First-principles data

Crystal & Symmetry & System & measured & Theory & Remark & Result \\
\hline
ScMgSi6 & P4/mmm & - & - & PET-OMat-S (machine-learned potential) & - & bulk modulus 77 GPa \\
cubic perovskite NbNaO3 & - & under 2 GPa pressure & - & WC & doubtful & hole mass (harmonic mean over directions) 1.587 m_e \\
SnCd2Pb2S5 & I4mm & biaxially strained by +1% in the (110) plane & - & DFT (r2SCAN) & - & energy relative to the unstrained cell 1.386 meV/atom; mean in-plane stress, positive in tension 1.012 GPa \\
rock-salt BaO & - & sheared by +1.5% between the [001] and [110] axes & unstrained BaO (rocksalt, Fm-3m): band gap 4.0 eV & DFT (PBEsol) & - & computed band gap 1.9 eV \\
Cd3SnSe4 & I4/mmm & biaxially strained by -1% in the (001) plane & - & DFT (r2SCAN) & - & lattice constant a 5.724 Å; lattice constant c 11.55 Å; density 6.771 g/cm³; mean distance to the nearest neighbour 2.847 Å; shortest distance from Cd to its first shell of neighbours 2.821 Å; longest distance from Cd to its first shell of neighbours 2.888 Å \\
Ca2PtNiO6 & R-3 & - & - & hybrid DFT (HSE06) & doubtful: it includes the strain energy of another functional's geometry & formation energy -1.6 eV/atom \\
C16H11IO & P1 & - & - & DFT-LDA & - & hole mass (harmonic mean over directions) 2.491 m_e \\
Sr3SiSe & Imma & - & - & TM & - & hole mass (harmonic mean over directions) 0.913 m_e \\
Cu2Zr2GeSiSb2 & P-4m2 & - & - & PET-OMat-S (machine-learned potential) & - & lowest optical phonon at the zone centre (negative if imaginary) 66.73 cm⁻¹ \\
Ce3LuTe2SeS & Pm & - & - & MACE-MPA-0 (machine-learned potential) & - & bulk modulus 59 GPa \\
CuCo3N & Pm-3m & - & - & DFT (r2SCAN) & - & lattice constant a 3.724 Å; density 8.178 g/cm³; mean distance to the nearest neighbour 2.016 Å \\
nevskite (BiSe) & P-3m1 & +0.75% uniaxial strain along [1-100] & unstrained BiSe (Fm-3m): volume 26.87 Å³/atom (diffraction) & r2SCAN+D3(BJ) & - & volume 30 Å³/atom \\
GaS & P63/mmc & NiAs-type starting geometry & - & MVS & - & mean Fermi velocity 7.807 10⁵ m/s \\
K2TeBr4I2 & C2/m & -2% biaxial strain in the (010) plane & - & DFT (PBEsol) & - & hole mass (harmonic mean over directions) 0.881 m_e; energy relative to the unstrained cell 2.024 meV/atom; mean in-plane stress, positive in tension -0.431 GPa \\
InBi2S4Cl & C2/m & - & - & DFT (PBEsol) & - & elastic Debye temperature 250.1 K \\
V3CrP4 & Pm & - & - & DFT (PBEsol) & - & density of states within about 0.2 eV of the Fermi level 0.563 states/eV per atom \\
MnSi2 & Fm-3m & - & - & RPA@PBEsol & doubtful: it includes the strain energy of another functional's geometry & formation energy 0.0 eV/atom \\
TiSeSN3Cl2 & P-1 & - & - & rev-vdW-DF2 & - & formation energy -0.4 eV/atom \\
Al3SiCP2N & Cm & - & - & MACE-MPA-0 (machine-learned potential) & - & shear modulus (Hill average) 51.35 GPa; Young's modulus (Hill average) 133.5 GPa; highest zone-centre vibration of the computed cell 587.4 cm⁻¹; energy relative to the Pm order with 62% unlike pairs 129.6 meV/atom; Poisson's ratio (Hill average) 0.300; Vickers hardness (empirical estimate) 7.754 GPa \\
PbSiGe2 & Pmm2 & biaxially strained by +0.75% in the (001) plane & - & rMS-RPBEl & - & density of states within about 0.2 eV of the Fermi level 0.079 states/eV per atom \\
VMnFeGa & F-43m & +1.2% uniaxial strain along [111] & unstrained VMnFeGa (alloy, disordered L2_1-type Heusler, Fe/Mn mixed 50:50, Fm-3m): saturation moment per atom 0.23 μB (5 K, isothermal magnetization) & rVV10 & - & magnetic moment 0.2 μB/atom \\
Os4MnV5 & P4/mmm & in the unit cell of V5MnFe4 & - & hybrid DFT (HSE06) & - & computed band gap 0.0 eV \\
Ga4Ir3Ni & Im-3m & - & - & PET-OMat-S (machine-learned potential) & - & formation energy -0.3 eV/atom \\
LaNaCs2F6 & I4/m & - & - & DFT (PBEsol) & - & formation energy -3.3 eV/atom \\
Al3Cu2CoSc3 & P-62m & - & - & DFT (PBEsol) & - & formation energy -0.5 eV/atom \\
BaSbO3 & C2/m & - & BaSbO3 (breathing-distorted cubic perovskite, Fm-3m): smallest direct gap 2.54 eV (powder, 300 K, diffuse reflectance spectroscopy) & DFT (PBEsol) & - & computed smallest direct gap 1.583 eV \\
HfFeNiSi2 & I-4m2 & - & - & WC & - & formation energy -0.7 eV/atom \\
Bi3Zn2Mg2Cs & R-3m & - & - & DFT (PBEsol) & - & formation energy -0.2 eV/atom \\
ZrNbB2 & Amm2 & - & - & MACE-MPA-0 (machine-learned potential) & - & volume 12 Å³/atom \\
AgPd3Sc2 & P4mm & biaxially strained by +2% in the (001) plane & - & MACE-MPA-0 (machine-learned potential) & - & energy relative to the unstrained cell 5.701 meV/atom; mean in-plane stress, positive in tension 2.551 GPa \\
TlY2CsTe4 & P-6m2 & biaxially strained by +1.2% in the (0001) plane & - & DFT (r2SCAN) & - & electron effective mass 0.57 m_e \\
CaCoSn & P4/nmm & - & - & PBEsol+DMFT & - & largest lasting moment of a d shell in the paramagnet 0.468 μB; largest instantaneous moment of a d shell 1.439 μB; mass enhancement of the quasiparticles 1.747 \\